formula; symmetry; case; functional; remark; result; measured
CuPS₃; P4₂/mnm, #136; -; DD-RSH-CAM; -; calculated smallest valence-to-conduction band gap at the same k-point 2.959 eV; band gap = 2.2 eV (298 K, UV-vis diffuse reflectance)
ordered Mg₀.₅Cd₀.₅Sc₄Zr; I4/mmm, #139; +1.6% biaxial strain in (110), no Poisson relaxation; PBEsol; -; lowest optical-branch frequency at the BZ center (negative for an imaginary mode) 67.49 cm-1; -
InZrSi₂; P4/mmm, #123; at the lattice parameters of ZrInAl₂; r2SCAN; -; "mean nearest-neighbour (NN) spacing 2.967 Å; average of the 12 shortest interatomic distances from the Si site 2.982 Å"; -
Pt₂ZrS₂Se₄; P3m1, #156; -; r2SCAN+rVV10; -; V/N 21.7 Å³ per atom; -
wurtzite aluminum nitride; P6₃mc, #186; under uniaxial strain of +2% in the [0001] direction, other dimensions fixed; LDA; -; calculated smallest valence-to-conduction band gap at the same k-point 4.207 eV; unstrained AlN (2H, P63mc): band gap = 6.2 eV (direct)
Au₃Ca₂; P3̄m1, #164; at the lattice parameters of Ca₂Cu₃; HISS; -; DOS within ~0.2 eV of EF 0.279 states/eV per atom; -
Y₂NBi; P4/nmm, #129; -; r2SCAN; -; formation energy per atom -1.52 eV atom⁻¹; -
Sn₃Pb₃SeS₅; Cm, #8; -; r2SCAN+rVV10; doubtful; conduction-band effective mass 0.25 m0; -
ilmenite-type SnTiO3; R-3; -; PBEsol; -; B0 38 GPa; bulk modulus = 23 GPa (synchrotron powder diffraction in a diamond anvil cell to 19 GPa)
W₇Ge; Pm3̄, #200; at the lattice parameters of V₇Ge; r2SCAN; -; "mean nearest-neighbour (NN) spacing 2.427 Å; average first-shell bond length around the W site 2.742 Å"; -
SrPbSe2; R-3m; -; PET-MAD-S 1.6 (machine-learned potential); -; formation energy per atom -1.53 eV atom⁻¹; -
Au6AgPd; Cmmm; on the lattice of Au6LiAg; HSE12; -; calculated band gap 0.00 eV; -
AuAgNi₈; P2/m, #10; -; BEEF-vdW; -; magnetic moment 0.49 Bohr magnetons per atom; -
TaCu5Al4; P4/mmm; on the lattice of TaRu5Al4; PBEsol; -; lowest optical-branch frequency at the BZ center (negative for an imaginary mode) 67.78 cm-1; -
AlRhW; P3₁12, #151; -; PBEsol; -; V/N 14.4 Å³ per atom; -
B2 IrAl; Pm-3m; -0.75% uniaxial strain along [001]; PBEsol; -; "DOS within ~0.2 eV of EF 0.284 states/eV per atom; mean Fermi speed 3.500 10⁵ m/s; E_strain 0.632 meV atom⁻¹; uniaxial stress (tension positive) -2.075 GPa"; -